Calculated properties

Task: estimate the PBEsol result for Ti₄Ir₂Si₃Ge (space group Amm2, #38).
Answer: average volume per atom 14.6 Å³/atom

Q: What does TM give for Y₂W (space group I4/mmm, #139)?
A: The average volume per atom is 25.7 Å³/atom.

Task: estimate the PBEsol result for Na2AuBi (space group Cmcm).
Answer: average volume per atom 26.1 Å³/atom

Q: What does GFN1-xTB (tight binding) give for Ga₄NP₂As (space group P3m1, #156) (P3m1 order with 20% unlike pairs)?
A: The average volume per atom is 20.6 Å³/atom.

Task: estimate the AM05 result for Y₂VAsO₈ (space group I4̄, #82).
Answer: average volume per atom 11.7 Å³/atom

Task: estimate the PBEsol result for HfNi₂Si₂ (space group I4/mmm, #139).
Answer: average volume per atom 13.2 Å³/atom

Task: estimate the r²SCAN+D3(BJ) result for C26H12Br4FeO2S12 (space group C2/c) (+2% biaxial strain in the (001) plane).
Answer: average volume per atom 15.2 Å³/atom
In experiments on unstrained C26H12Br4FeO2S12 (C2/c), the volume is 15.47 Å³/atom (296 K, diffraction).

Q: What does r2SCAN give for Rb₃NiO₂ (space group P4₂/mnm, #136) (+0.75% uniaxial strain along [110])?
A: The average volume per atom is 24.1 Å³/atom.

Q: What does PET-OMAD-S (machine-learned potential) give for Sr₂In₂Se₅ (space group Ima2, #46)?
A: The average volume per atom is 29.0 Å³/atom.

Task: estimate the HSE06+D3(BJ) result for C5H10N10O2 (space group P-1).
Answer: average volume per atom 10.6 Å³/atom
When C5H10N10O2 (P-1) is measured, the volume is 10.41 Å³/atom (100 K, diffraction).

Q: What does Stillinger-Weber (force field) give for Hg₇S₅SeTe (space group R3m, #160)?
A: The average volume per atom is 26.6 Å³/atom.

Q: What does r2SCAN give for LaFeIrGa2 (space group I-4m2)?
A: The average volume per atom is 18.7 Å³/atom.

Q: What does PET-OMAD-S (machine-learned potential) give for Al₅P₂As₂Sb (space group R3m, #160)?
A: The average volume per atom is 23.0 Å³/atom.

Q: What does SevenNet-0 (machine-learned potential) give for Ni₇PtSn₈ (space group P3̄m1, #164)?
A: The average volume per atom is 18.0 Å³/atom.

Task: estimate the LDA result for TiTaFeCo (space group F4̄3m, #216) (-2% biaxial strain in the (001) plane) (remark: doubtful).
Answer: average volume per atom 12.8 Å³/atom

Q: What does MEAM (force field) give for Ti (space group R-3m) (+0.8% uniaxial strain along [1-100])?
A: The average volume per atom is 17.7 Å³/atom.
In the lab, unstrained Ti (P63/mmc) shows a volume of 17.66 Å³/atom (diffraction).